Simulation summary

* 3R-GaSe, 2D form, 3-layer: vdW-DF (remark: doubtful) IP 5.42 eV; vs measured: GaSe (P-6m2): ionisation energy = 5.4 eV (ultraviolet photoemission in ultrahigh vacuum)
* trigonal HgZnSSe (11-20) (P3m1), 8.1 Å slab: LAK IP 6.16 eV
* H2P2ZrO6, neutral point defect Va_P in a sheet, supercell size: 33 atoms: PBE (remark: doubtful) IP 5.78 eV
* rhombohedral In2Al3P2As3 (11-20) (R3m), 8.1 Å slab: PBE IP 5.24 eV
* orthorhombic GeS, 2D form, 1 monolayer: LDA IP 5.14 eV; vs measured: GeS (orthorhombic layered, Pnma): ionisation energy = 5.74 eV (XPS)
* rhombohedral Zn2PBr (R3m), 2D form, 1 monolayer: r²SCAN (remark: doubtful) IP 4.19 eV
* rhombohedral PbSiCTe (R3m), 2D form, 1 monolayer: HSE06@PBE (remark: doubtful) IP 4.75 eV
* monoclinic SnPtS2Se2 (C2/m), 2D form, 1 monolayer: PBE+D3(BJ) IP 5.44 eV